alpha-MnMoO4 (C2/m) was studied in r2SCAN+rVV10, where its volume per atom equals 13.9 Å3/atom. Experimentally, it has a volume of 14.23 Å³/atom (diffraction).